DFT-PBEsol gives CsK4CuO2S (space group P4/mmm) an elastic constant C33 of 66.74 GPa, an elastic constant C44 of 6.38 GPa, a Poisson's ratio (Hill average) of 0.312, a longitudinal speed of sound in a polycrystal of 3.879 km/s, a transverse speed of sound in a polycrystal of 2.028 km/s and an elastic Debye temperature of 223.5 K.

DFT-PBEsol gives Mg6CdO7 (space group R-3m) an elastic constant C33 of 332.3 GPa, an elastic constant C44 of 93.01 GPa, a Poisson's ratio (Hill average) of 0.227, a longitudinal speed of sound in a polycrystal of 8.165 km/s, a transverse speed of sound in a polycrystal of 4.851 km/s and an elastic Debye temperature of 745.9 K.

DFT-PBEsol predicts that HfNi4Al3 (space group P4/mmm) has an elastic constant C33 of 221.0 GPa, an elastic constant C44 of 98.37 GPa, a Poisson's ratio (Hill average) of 0.322, a longitudinal speed of sound in a polycrystal of 5.715 km/s, a transverse speed of sound in a polycrystal of 2.927 km/s and an elastic Debye temperature of 417.5 K.

DFT-PBEsol gives Ti4SiC2S (space group P-6m2) an elastic constant C33 of 358.4 GPa, an elastic constant C44 of 166.2 GPa, a Poisson's ratio (Hill average) of 0.200, a longitudinal speed of sound in a polycrystal of 8.930 km/s, a transverse speed of sound in a polycrystal of 5.469 km/s and an elastic Debye temperature of 777.4 K.

DFT-PBEsol predicts that Cd3HgTe4 (space group P-4m2) has an elastic constant C33 of 52.57 GPa, an elastic constant C44 of 19.77 GPa, a Poisson's ratio (Hill average) of 0.348, a longitudinal speed of sound in a polycrystal of 3.090 km/s, a transverse speed of sound in a polycrystal of 1.490 km/s and an elastic Debye temperature of 153.4 K.

DFT-PBEsol predicts that MgS (space group R3m) has an elastic constant C33 of 85.22 GPa, an elastic constant C44 of 16.88 GPa, a Poisson's ratio (Hill average) of 0.360, a longitudinal speed of sound in a polycrystal of 6.301 km/s, a transverse speed of sound in a polycrystal of 2.950 km/s and an elastic Debye temperature of 350.1 K.

DFT-PBEsol gives CoSi2Al6 (space group P-62m) an elastic constant C33 of 186.9 GPa, an elastic constant C44 of 65.73 GPa, a Poisson's ratio (Hill average) of 0.222, a longitudinal speed of sound in a polycrystal of 7.716 km/s, a transverse speed of sound in a polycrystal of 4.611 km/s and an elastic Debye temperature of 614.6 K.

DFT-HSE06 gives CaMg2Sb2O8 (space group P-3) an elastic constant C33 of 108.5 GPa, an elastic constant C44 of 14.47 GPa, a Poisson's ratio (Hill average) of 0.358, a longitudinal speed of sound in a polycrystal of 5.333 km/s, a transverse speed of sound in a polycrystal of 2.504 km/s and an elastic Debye temperature of 331.7 K.

DFT-PBEsol gives LiAgPb2Br6 (space group R3) an elastic constant C33 of 28.91 GPa, an elastic constant C44 of 7.38 GPa, a Poisson's ratio (Hill average) of 0.386, a longitudinal speed of sound in a polycrystal of 2.412 km/s, a transverse speed of sound in a polycrystal of 1.039 km/s and an elastic Debye temperature of 112.8 K.

DFT-PBEsol predicts that ordered Sc0.2Ga0.8N (space group I4/m) has an elastic constant C33 of 310.6 GPa, an elastic constant C44 of 176.9 GPa, a Poisson's ratio (Hill average) of 0.243, a longitudinal speed of sound in a polycrystal of 7.770 km/s, a transverse speed of sound in a polycrystal of 4.528 km/s and an elastic Debye temperature of 698.5 K.

DFT-PBEsol predicts that Ti3ZnN (space group P6_3/mmc) has an elastic constant C33 of 316.8 GPa, an elastic constant C44 of 63.95 GPa, a Poisson's ratio (Hill average) of 0.243, a longitudinal speed of sound in a polycrystal of 6.963 km/s, a transverse speed of sound in a polycrystal of 4.055 km/s and an elastic Debye temperature of 564.6 K.

DFT-HSE06 predicts that BaIrRhP2 (space group I-4m2) has an elastic constant C33 of 134.3 GPa, an elastic constant C44 of 37.99 GPa, a Poisson's ratio (Hill average) of 0.259, a longitudinal speed of sound in a polycrystal of 4.742 km/s, a transverse speed of sound in a polycrystal of 2.706 km/s and an elastic Debye temperature of 332.2 K.

DFT-HSE06 predicts that V2Ni (space group P-3m1) has an elastic constant C33 of 336.5 GPa, an elastic constant C44 of 35.28 GPa, a Poisson's ratio (Hill average) of 0.391, a longitudinal speed of sound in a polycrystal of 6.176 km/s, a transverse speed of sound in a polycrystal of 2.616 km/s and an elastic Debye temperature of 383.8 K.

DFT-PBEsol gives TaTiSi (space group I4/mmm) an elastic constant C33 of 364.4 GPa, an elastic constant C44 of 100.9 GPa, a Poisson's ratio (Hill average) of 0.292, a longitudinal speed of sound in a polycrystal of 5.745 km/s, a transverse speed of sound in a polycrystal of 3.114 km/s and an elastic Debye temperature of 416.8 K.

DFT-PBEsol predicts that LaYZn2In2 (space group P-3m1) has an elastic constant C33 of 82.63 GPa, an elastic constant C44 of 51.52 GPa, a Drude plasma energy (mean over directions) of 3.537 eV, a Drude plasma energy (in the basal plane) of 3.957 eV, a Drude plasma energy (along c) of 2.493 eV and a resistivity times mean free path, ρλ (mean over directions) of 18.10 10⁻¹⁶ Ω m².

DFT-PBEsol gives YPdZnGe2 (space group I-4m2) an elastic constant C33 of 192.6 GPa, an elastic constant C44 of 58.63 GPa, a Drude plasma energy (mean over directions) of 4.207 eV, a Drude plasma energy (in the basal plane) of 4.447 eV, a Drude plasma energy (along c) of 3.680 eV and a resistivity times mean free path, ρλ (mean over directions) of 21.89 10⁻¹⁶ Ω m².

DFT-PBEsol gives BaZnCd3 (space group I4mm) an elastic constant C33 of 58.73 GPa, an elastic constant C44 of 23.83 GPa, a Poisson's ratio (Hill average) of 0.354, a longitudinal speed of sound in a polycrystal of 3.008 km/s, a transverse speed of sound in a polycrystal of 1.430 km/s and an elastic Debye temperature of 162.6 K.

DFT-PBEsol predicts that TiCuSi2 (space group P4/nmm) has an elastic constant C33 of 219.4 GPa, an elastic constant C44 of 121.2 GPa, a Poisson's ratio (Hill average) of 0.223, a longitudinal speed of sound in a polycrystal of 7.310 km/s, a transverse speed of sound in a polycrystal of 4.363 km/s and an elastic Debye temperature of 606.0 K.

DFT-PBEsol predicts that Ti2N2S (space group P-3m1) has an elastic constant C33 of 290.8 GPa, an elastic constant C44 of 105.8 GPa, a Poisson's ratio (Hill average) of 0.297, a longitudinal speed of sound in a polycrystal of 8.235 km/s, a transverse speed of sound in a polycrystal of 4.428 km/s and an elastic Debye temperature of 645.6 K.

DFT-PBEsol gives Sc2AuO2 (space group I4/mmm) an elastic constant C33 of 168.4 GPa, an elastic constant C44 of 27.89 GPa, a Drude plasma energy (mean over directions) of 4.336 eV, a Drude plasma energy (in the basal plane) of 5.292 eV, a Drude plasma energy (along c) of 0.621 eV and a resistivity times mean free path, ρλ (mean over directions) of 20.62 10⁻¹⁶ Ω m².

DFT-HSE06 gives ScTiO (space group P4/nmm) an elastic constant C33 of 205.8 GPa, an elastic constant C44 of 122.1 GPa, a Poisson's ratio (Hill average) of 0.278, a longitudinal speed of sound in a polycrystal of 7.721 km/s, a transverse speed of sound in a polycrystal of 4.285 km/s and an elastic Debye temperature of 601.7 K.

DFT-PBEsol gives ordered CaSnSb0.5P0.5 (space group P4mm) an elastic constant C33 of 74.01 GPa, an elastic constant C44 of 16.39 GPa, a Drude plasma energy (mean over directions) of 4.122 eV, a Drude plasma energy (in the basal plane) of 4.896 eV, a Drude plasma energy (along c) of 1.742 eV and a resistivity times mean free path, ρλ (mean over directions) of 26.54 10⁻¹⁶ Ω m².

DFT-r2SCAN predicts that chalcopyrite CdGeP2 (space group I-42d) has an elastic constant C33 of 100.6 GPa, an elastic constant C44 of 52.93 GPa, a Poisson's ratio (Hill average) of 0.276, a longitudinal speed of sound in a polycrystal of 5.268 km/s, a transverse speed of sound in a polycrystal of 2.932 km/s and an elastic Debye temperature of 344.4 K. Experiment gives it a Debye temperature of 340 K.

DFT-PBEsol predicts that MgCd2Sn (space group P4/mmm) has an elastic constant C33 of 72.57 GPa, an elastic constant C44 of 10.06 GPa, a Drude plasma energy (mean over directions) of 8.817 eV, a Drude plasma energy (in the basal plane) of 8.470 eV, a Drude plasma energy (along c) of 9.473 eV and a resistivity times mean free path, ρλ (mean over directions) of 8.609 10⁻¹⁶ Ω m².